First-principles data

We ran DFT-HSE06 on Cd_Tl (site 2 of 2) in InTl2YBr6 in R3 (1/6 substitution) and found that its computed widest gap near the Fermi level is 1.543 eV, its computed gap between filled and empty levels is 1.034 eV, its net spin moment of the cell is 1 μB and its largest spin moment on one atom is 0.364 μB.
We ran DFT-PBEsol on V_Br[0] in CdCsCl2Br in P4/mmm (40-atom simulation cell, with respect to the elemental phases) (remark: doubtful) and found that its formation energy is 2.2 eV.
When Mo_Hf (site 2 of 2) in WZr2Hf2C5 in R3m (1/6 substitution) is calculated with DFT-HSE06 (remark: doubtful: the cells may differ in a second way, such as a distortion that only some of them made, so their differences needn't come from the stated change), the substitution energy is 2.2 eV.
When CrB-type NbB in Cmcm is calculated with optB86b-vdW, the density of states within about 0.4 eV of the Fermi level is 0.246 states/eV per atom.
When MnSc2C2 in C2/m is calculated with MACE-MPA-0 (machine-learned potential), the formation energy is -0.5 eV/atom.
We ran WC on the (110) facet of GaMn2Mo in P4/mmm (d_slab = 8.4 Å) (remark: doubtful: it includes the strain energy of another functional's geometry) and found that its surface energy is 2.0 J/m2.
We ran DFT-r2SCAN on SnPb4STe4 in Cm (remark: doubtful) and found that its electron effective mass is 0.14 m_e.
When Cu_Hf[0] (6-fold site) in Cu4Hf3Si4 in C2/m (calculated in a cell of 33 atoms) is calculated with DFT-PBEsol, the density of states within about 0.4 eV of the Fermi level is 0.338 states/eV per atom.
We ran r2SCANh on Ge_Sn[0] (next to 2 Ge and 2 Si) in SnGe4Si in Cm (calculated in a cell of 36 atoms) (remark: doubtful) and found that its computed widest gap near the Fermi level is 0.614 eV and its computed gap between filled and empty levels is 0.614 eV.
We ran r2SCAN+SOC on Te_S in SnY4N2S in P-6m2 (1/4 substitution) and found that its density of states within about 0.4 eV of the Fermi level is 0.325 states/eV per atom.
When V_Sb[0] in CuRbCs4Sb2 in R-3m (32-atom simulation cell, with respect to the elemental phases) is calculated with DFT-PBEsol, the formation energy is 3.1 eV.
In the lab, undoped TiS3 (P21/m) shows a band gap of 0.9 eV (77 K, photocurrent spectroscopy). We ran DD-RSH-CAM on Pd substituting for Ti in TiS3 in P21/m (1 in 8) and found that its computed widest gap near the Fermi level is 0.919 eV and its computed gap between filled and empty levels is 0.919 eV.
We ran DFT-r2SCAN on FeCr4 in C2/m (remark: doubtful) and found that its bulk modulus is 244 GPa.
When Cu2SiTe3 in Fdd2 is calculated with DFT-HSE06, the computed band gap is 0.8 eV.
When a sheet of RhSbS3 in P21/m (1 layer) is calculated with HSE06+D3(BJ), the computed band gap is 1.1 eV.
We ran DFT-r2SCAN on the (10-10) surface of MgIn2P2 in P63/mmc (13.6 Å film) and found that its surface energy is 1.2 J/m2.
When Ag_Ge in NiPdGe in P4/nmm (1/8 substitution) is calculated with PET-OMat-S (machine-learned potential), the substitution energy is 2.1 eV.
When the (100) facet of ZnNiCoTi in I-4m2 (d_slab = 5.8 Å) is calculated with vdW-DF-C09 (remark: doubtful: it includes the strain energy of another functional's geometry), the surface energy is 2.9 J/m2.
When Ge_Si in Pt3Si in Pnma (1/8 substitution) is calculated with DFT-r2SCAN, the density of states within about 0.4 eV of the Fermi level is 0.294 states/eV per atom.
When Bi_Pd in NiAs-type PdTe (4.17% Bi-doped) is calculated with DFT-r2SCAN, the lattice constant a is 4.211 Å, the lattice constant c is 5.793 Å, the mean distance from the doped site to its 8 nearest neighbours is 3.041 Å and the change in volume per atom is 2.386 %.
When Mo2S3Se in Pmc21 is calculated with r2SCAN+D3(BJ), the lattice constant a is 3.201 Å, the lattice constant b is 5.540 Å and the lattice constant c is 12.55 Å.
We ran MACE-MPA-0 (machine-learned potential) on In6La5Sr in Immm (remark: without LO-TO splitting) and found that its highest zone-center phonon is 125 cm-1.
We ran DFT-r2SCAN on Al2Pd5 in C2/c and found that its computed band gap is 0.0 eV.
We ran DFT-HSE06 on the (110) facet of BiZr2Sc in Cmcm (d_slab = 8.3 Å) and found that its density of states within about 0.2 eV of the Fermi level is 0.843 states/eV per atom.